How well do first-principles methods describe C17H16N2O (P1)?

### Volume
| source | value | notes |
|---|---|---|
| lab | 9.36 Å³/atom | 293 K, diffraction |
| r2SCAN+rVV10 | 8.67 Å³/atom | calculated |